MnCo2Al4 (space group R-3m) | r2SCAN meta-GGA | maximum on-site magnetic moment: 3.17 μB | magnetic polarization J: 0.00 T | magnitude of the spin polarization at the Fermi level: 0.00 % | energy change from FM to the most stable non-FM ordering: -15 meV per magnetic atom
Y4ScSi3 (space group I4/mcm) | r2SCAN meta-GGA (remark: the magnetic order is undecided) | maximum on-site magnetic moment: 0.33 μB | magnetic polarization J: 0.12 T | magnitude of the spin polarization at the Fermi level: 32 %
Co2Te3O12 (space group Cmm2) | r2SCAN meta-GGA | maximum on-site magnetic moment: 2.84 μB | magnetic polarization J: 0.00 T | energy change from FM to the most stable non-FM ordering: -75 meV per magnetic atom
D019 NbCo3 | r2SCAN meta-GGA | maximum on-site magnetic moment: 1.22 μB | magnetic polarization J: 0.00 T | magnitude of the spin polarization at the Fermi level: 0.00 % | energy change from FM to the most stable non-FM ordering: -6 meV per magnetic atom [experimental value: NbCo3 (C15, Fd-3m): saturation moment per atom 0.128 μB]
La3SnC (space group Pnma) | r2SCAN meta-GGA (remark: the magnetic order is undecided) | maximum on-site magnetic moment: 0.06 μB | magnetic polarization J: 0.04 T | magnitude of the spin polarization at the Fermi level: 29 %
CuCd2ZnS4 (space group I-42m) | r2SCAN meta-GGA | maximum on-site magnetic moment: 0.32 μB | magnetic polarization J: 0.00 T | energy change from FM to the most stable non-FM ordering: -7 meV per magnetic atom
Ni3Pd (space group Pmma) | r2SCAN meta-GGA | maximum on-site magnetic moment: 0.89 μB | magnetic polarization J: 0.66 T | magnitude of the spin polarization at the Fermi level: 77 % | energy change from FM to the most stable non-FM ordering: 28 meV per magnetic atom [experimental value: Ni0.75Pd0.25 (alloy, Fm-3m): saturation moment per atom 0.59 μB]
MoO(PO4) (space group P4/n) | r2SCAN+U (remark: the magnetic order is undecided) | maximum on-site magnetic moment: 0.43 μB | magnetic polarization J: 0.14 T | energy change from FM to the most stable non-FM ordering: 0.0 meV per magnetic atom
Li5NiCo3Si3O12 (space group Pc) | r2SCAN+U | maximum on-site magnetic moment: 2.52 μB | magnetic polarization J: 0.00 T | energy change from FM to the most stable non-FM ordering: -3.9 meV per magnetic atom
CuSeO4 (space group P-1) | r2SCAN+U+rVV10 | maximum on-site magnetic moment: 0.74 μB | magnetic polarization J: 0.00 T | energy change from FM to the most stable non-FM ordering: -1 meV per magnetic atom [experimental value: CuSeO4 (Pnma): ordered moment 0.9 μB (for Cu, give or take 0.1, at 7.2 K, by neutron diffraction, on a powder)]
RuSn4Te2 (space group P-3m1) | r2SCAN meta-GGA (remark: the magnetic order is undecided) | maximum on-site magnetic moment: 0.39 μB | magnetic polarization J: 0.05 T | magnitude of the spin polarization at the Fermi level: 7 % | energy change from FM to the most stable non-FM ordering: 2 meV per magnetic atom
WOTe7Cl5 (space group Pcca) | r2SCAN+rVV10 | maximum on-site magnetic moment: 0.29 μB | magnetic polarization J: 0.00 T | energy change from FM to the most stable non-FM ordering: -2 meV per magnetic atom
PrMgCo4 (space group F-43m) | r2SCAN meta-GGA (remark: 4f moments left out) | maximum on-site magnetic moment: 1.72 μB | magnetic polarization J: 0.72 T | magnitude of the spin polarization at the Fermi level: 65 % | energy change from FM to the most stable non-FM ordering: 37 meV per magnetic atom
CoNi2 (space group P-3m1) | r2SCAN meta-GGA | maximum on-site magnetic moment: 1.99 μB | magnetic polarization J: 1.21 T | magnitude of the spin polarization at the Fermi level: 72 % | energy change from FM to the most stable non-FM ordering: 29 meV per magnetic atom
NiTa2O6 (space group P42/mnm) | HSE06 hybrid DFT | maximum on-site magnetic moment: 1.73 μB | magnetic polarization J: 0.00 T | energy change from FM to the most stable non-FM ordering: -3 meV per magnetic atom [experimental value: ordered moment 1.93 μB (for Ni, at 2 K, by neutron diffraction, on a powder)]
Li3Mg2FeO6 (space group C2/m) | r2SCAN+U (remark: the magnetic order is undecided) | maximum on-site magnetic moment: 2.80 μB | magnetic polarization J: 0.33 T | energy change from FM to the most stable non-FM ordering: 0.0 meV per magnetic atom